DFT results

Crystal & Space group & System & Functional & Volume [Å³/atom] & expt. \\
\hline
β-cristobalite SiO2 & I-42d, tetragonal & - & r2SCAN & 15.0 & SiO2 (P3121): volume = 12.58 Å³/atom (diffraction) \\
orthorhombic In2BiS4 & Imma, orthorhombic & +3% [010] uniaxial strain & PBEsol & 25.5 & - \\
trigonal HfZrVS6 & P3m1, trigonal & - & rev-vdW-DF2 & 20.5 & - \\
tetragonal PbSnZnSe3 & I4mm, tetragonal & at a pressure of 4 GPa & r2SCAN & 24.2 & - \\
Pd3Pt2Ni3 & R3m & at 12 GPa & PBEsol & 12.7 & - \\
CuCd2GaS4 & I-42m & - & HSE06 & 22.2 & - \\
wolframite-type GaTaO4 & - & +1% equibiaxial strain in (010) & r2SCAN & 10.7 & - \\
Hf2SnO & Fdd2 & at 4 GPa & PBEsol & 17.3 & - \\
trigonal Pt2Ti3Si4 & P3m1, trigonal & - & PET-OMat-S (machine-learned potential) & 16.7 & - \\
hexagonal Hf6CuGa2 & P-62m, hexagonal & at a pressure of 8 GPa & r2SCAN & 18.2 & - \\
orthorhombic Mn3C & Pnma, orthorhombic & - & PBEsol & 8.8 & - \\
monoclinic SrCaSe4 & C2/m, monoclinic & - & SevenNet-l3i5 (machine-learned potential) & 28.7 & - \\
InNi3Sn3 & Cm & - & PBEsol & 17.4 & - \\
hexagonal Ti3Co3GeSi2 & P-6, hexagonal & - & r2SCAN & 13.0 & - \\
orthorhombic Ag2SnS2Te & Cmc2_1, orthorhombic & - & HSE06 & 27.5 & - \\
Y4AsSb2Se & Imma & Imma order with 46% unlike pairs & r2SCAN & 27.0 & - \\